MnP-type nickel monosilicide by DFT (PBEsol) -> phonon-limited resistivity at 300 K along the best direction 8.43 μΩ cm, ratio of the highest to the lowest resistivity by direction 1.06, phonon-limited resistivity at 77 K by Ziman's formula 0.98 μΩ cm, rise of the phonon-limited resistivity with temperature at 300 K 0.391 % per K, Drude lifetime of the electrons at 300 K 19.6 fs, plasma energy in PBEsol 5.35 eV [lab value: plasma energy = 3.8 eV (Drude fit to optical constants)]
ZrSi2 (space group P42/nmc) by r2SCAN meta-GGA -> phonon-limited resistivity at 300 K along the best direction 16.32 μΩ cm, ratio of the highest to the lowest resistivity by direction 5.24, phonon-limited resistivity at 77 K by Ziman's formula in r2SCAN 1.84 μΩ cm, rise of the phonon-limited resistivity with temperature at 300 K in r2SCAN 0.411 % per K, Drude lifetime of the electrons at 300 K in r2SCAN 20.5 fs, plasma energy in r2SCAN 3.27 eV